Computed values

Crystal & Space group & Case & Theory & Remark & Result & measured \\
\hline
ordered Sn$_{0.5}$Ge$_{0.5}$O$_{2}$ & I4$_{1}$md, #109 & (110) surface plane & the study of adsorption in HSE06+D4 (starting from r²SCAN's structures) & at this coverage & ΔE$_{ads}$ of H (HSE06-D4) -0.25 eV & - \\
YInO$_{3}$ (yttrium indium oxide) & R$\bar{3}$, #148 & start: r²SCAN & GW (G₀W₀@r²SCAN) & - & calculated E$_{g}$ 5.1 eV & YInO3 (P63cm): band gap 3.8 eV (powder, diffuse reflectance edge) \\
La$_{2}$SnTe & I4$_{1}$/amd, #141 & - & HSE06 & - & calculated E$_{g}$ 0.0 eV & - \\
MgB2C2 & Ibam & - & HSE06 & - & calculated minimum vertical gap between the valence and conduction bands 1.55 eV & - \\
Mn3Ni20P6 & Fm-3m & (110) surface & r2SCAN & - & surface formation energy 1.9 J/m² & - \\
TiZn4 & Imma & - & r²SCAN+rVV10 & - & bulk elastic modulus 112 GPa & - \\
HfMoO$_{4}$ & P2$_{1}$/c, #14 & - & r²SCAN+rVV10 & - & bulk elastic modulus 255 GPa & - \\
MnAsS$_{3}$ & C2/m, #12 & (010) surface plane & r²SCAN+rVV10 & may be polar & surface formation energy 0.5 J/m² & - \\
melilite Sr$_{2}$CoGe$_{2}$O$_{7}$ & - & (101) surface plane & r²SCAN+U & with the H2O split & adsorption energy of H$_{2}$O at a cation site -1.24 eV; E$_{ads}$(H$_{2}$O) − E$_{ads}$(NH$_{3}$) on a metal or metalloid ion 0.09 eV & - \\
ZrAsTe & Immm, #71 & pair: As Te & PET-MAD, in a cluster expansion on structures that the potential relaxed and DFT didn't & - & disordering temperature T$_{dis}$ (MLIP-CE) 3290 K; cluster-expansion antisite content at 1000 K based on a machine-learning force field 0.5 %; E$_{ord}$ (MLIP-CE) 132 meV per atom & - \\
Ca2ZnN2 & I4/mmm & neutral Zn vacancy & r2SCAN & - & vacancy-induced change in total magnetic moment 2 μB & - \\
TlBi$_{3}$O$_{4}$Cl$_{2}$ & P4/mmm, #123 & - & HSEsol & - & calculated minimum vertical gap between the valence and conduction bands 2.46 eV; crystal density 8.46 g/cc; signed distance to the hull of all other phases (positive above) 2 meV per atom & - \\
beta-CdP2 & P43212 & - & revTPSS & - & atomic volume 23 Å^3/atom & volume 23.04 Å³/atom (diffraction) \\
CaTi2SnO6 & Pmc21 & - & HSE06 & - & calculated E$_{g}$ 2.6 eV & - \\
Ni$_{4}$Nb$_{2}$O$_{9}$ & Pbcn, #60 & - & PBEsol & - & ΔH$_{f}$ -1.6 eV/atom & - \\
La3AlCl3 & Pm-3m & - & r²SCAN+rVV10 & - & bulk elastic modulus 47 GPa & - \\